Simulation summary

Task: estimate the r2SCAN+U ΔSCF, scaled to measurement result for La<sub>2</sub>Al<sub>4</sub>O<sub>9</sub> (Pbam, #55) (remark: in a strongly distorted host).
Answer: est. first 4f-to-5d transition energy of Ce(III) in absorption 3.16 eV

Q: What does PBEsol ΔSCF, scaled to measurement give for BaSrSiS4 (P21/m)?
A: The est. first 4f-to-5d transition energy of Ce(III) in absorption is 3.20 eV.

Task: estimate the r2SCAN+U ΔSCF, scaled to measurement result for NaGdI4 (P2/c).
Answer: est. first 4f-to-5d transition energy of Ce(III) in absorption 3.17 eV

Task: estimate the r2SCAN+U ΔSCF, scaled to measurement result for barium borophosphate (P3<sub>2</sub>21, #154).
Answer: est. first 4f-to-5d transition energy of Ce(III) in absorption 4.47 eV

Q: What does r2SCAN+U ΔSCF, scaled to measurement give for langasite-type La<sub>3</sub>Zn<sub>3</sub>Ge<sub>2</sub>SbO<sub>14</sub>?
A: The est. first 4f-to-5d transition energy of Ce(III) in absorption is 3.35 eV.

Q: What does PBEsol ΔSCF, scaled to measurement give for gadolinium oxyorthosilicate (Pnma, #62)?
A: The est. first 4f-to-5d transition energy of Ce(III) in absorption is 3.25 eV.

Task: estimate the r2SCAN+U ΔSCF, scaled to measurement result for strontium zinc tantalate (P-3m1, #164).
Answer: est. first 4f-to-5d transition energy of Ce(III) in absorption 3.79 eV

Q: What does r2SCAN+U ΔSCF, scaled to measurement give for TlLaP<sub>2</sub>S<sub>6</sub> (P2<sub>1</sub>/c, #14)?
A: The est. first 4f-to-5d transition energy of Ce(III) in absorption is 3.28 eV.

Task: estimate the r2SCAN+U ΔSCF, scaled to measurement result for Ba2CaTeO6 (Fm-3m).
Answer: est. first 4f-to-5d transition energy of Ce(III) in absorption 3.39 eV

Task: estimate the r2SCAN+U ΔSCF, scaled to measurement result for CaHf<sub>7</sub>O<sub>15</sub> (P1, #1).
Answer: est. first 4f-to-5d transition energy of Ce(III) in absorption 2.94 eV

Q: What does PBEsol ΔSCF, scaled to measurement give for BaSiN<sub>2</sub> (Cmce, #64)?
A: The est. first 4f-to-5d transition energy of Ce(III) in absorption is 3.33 eV.

Q: What does PBEsol ΔSCF, scaled to measurement give for LiYSiO<sub>4</sub> (Pnma, #62)?
A: The est. first 4f-to-5d transition energy of Ce(III) in absorption is 3.57 eV.

Task: estimate the PBEsol ΔSCF, scaled to measurement result for tristrontium aluminate (R-3, #148).
Answer: est. first 4f-to-5d transition energy of Ce(III) in absorption 3.10 eV

Task: estimate the r2SCAN+U ΔSCF, scaled to measurement result for strontium lutetium oxide (Pnma, #62) (site: Sr).
Answer: est. first 4f-to-5d transition energy of Ce(III) in absorption 3.00 eV

Task: estimate the r2SCAN+U ΔSCF, scaled to measurement result for La<sub>2</sub>SnO<sub>5</sub> (Pnma, #62) (remark: in a strongly distorted host).
Answer: est. first 4f-to-5d transition energy of Ce(III) in absorption 2.35 eV

Task: estimate the r2SCAN+U ΔSCF, scaled to measurement result for Y<sub>2</sub>Si<sub>3</sub>O<sub>3</sub>N<sub>4</sub> melilite.
Answer: est. first 4f-to-5d transition energy of Ce(III) in absorption 2.82 eV

Task: estimate the PBEsol ΔSCF, scaled to measurement result for Sr<sub>3</sub>Ga<sub>3</sub>SbSi<sub>2</sub>O<sub>14</sub> (P321, #150).
Answer: est. first 4f-to-5d transition energy of Ce(III) in absorption 3.63 eV

Q: What does r2SCAN+U ΔSCF, scaled to measurement give for Sr3Sc4O9 (R3)?
A: The est. first 4f-to-5d transition energy of Ce(III) in absorption is 2.44 eV.

Q: What does r2SCAN+U ΔSCF, scaled to measurement give for SrSbF5 (Pbcm)?
A: The est. first 4f-to-5d transition energy of Ce(III) in absorption is 4.64 eV.

Task: estimate the r2SCAN+U ΔSCF, scaled to measurement result for Rb2Ba3I8 (C2/m).
Answer: est. first 4f-to-5d transition energy of Ce(III) in absorption 3.19 eV

Task: estimate the r2SCAN+U ΔSCF, scaled to measurement result for calcium magnesium nitride (P-3m1, #164).
Answer: est. first 4f-to-5d transition energy of Ce(III) in absorption 1.82 eV

Q: What does PBEsol ΔSCF, scaled to measurement give for Ca<sub>6</sub>N<sub>2</sub>Te<sub>3</sub> (R-3c, #167)?
A: The est. first 4f-to-5d transition energy of Ce(III) in absorption is 2.12 eV.

Task: estimate the r2SCAN+U ΔSCF, scaled to measurement result for Ba<sub>2</sub>SnS<sub>4</sub> (P2<sub>1</sub>/c, #14).
Answer: est. first 4f-to-5d transition energy of Ce(III) in absorption 2.87 eV

Task: estimate the r2SCAN+U ΔSCF, scaled to measurement result for KSr<sub>2</sub>Si<sub>4</sub>O<sub>10</sub>F (P-1, #2).
Answer: est. first 4f-to-5d transition energy of Ce(III) in absorption 3.60 eV